Computed values

Formula & Space group & Method & Result & experiment \\
\hline
GaCuTi6 & P4/mmm & a learned potential, harmonic, on a structure that the potential relaxed and DFT didn't & MLIP-predicted lowest ω_opt(Γ) (< 0 if imaginary) 85 cm^-1; ω_max(Γ) (MLIP, no LO-TO splitting) 292 cm^-1; MLIP-predicted frequency of the softest cell-doubling mode (negative for an unstable mode) 43 cm^-1; largest imaginary phonon frequency from a machine-learning potential (given as negative, 0 if none) 0 cm^-1; maximum phonon frequency (machine-learning potential) 292 cm^-1; average vibrational frequency calculated with a machine-learned force field 188 cm^-1 & - \\
Li8AsCl5 & P-6m2 & HSE06 & calculated band-gap energy 2.59 eV & - \\
NiCrSi2 & P21 & r²SCAN & formation energy from the elements -0.31 eV/atom & - \\
Ba3Ti3O6(BO3)2 & P-62m & r2SCAN+rVV10 & mean atomic volume 12.7 Å^3/atom & volume = 13.03 Å³/atom (diffraction) \\
Fr2SbH & I4mm & HSE06 & calculated band-gap energy 1.25 eV & - \\
Be8MgP6 & P2/c & r²SCAN & calculated band-gap energy 1.42 eV & - \\
stannite-type ZnCu2SiS4 & - & HSE06 & calculated band-gap energy 2.53 eV & ZnCu2SiS4 (orthorhombic, wurtzite-derived, Pmn21): band gap = 3.25 eV \\
delta-FeSe & - & r²SCAN & magnetization M 0.00 Bohr magnetons per atom & - \\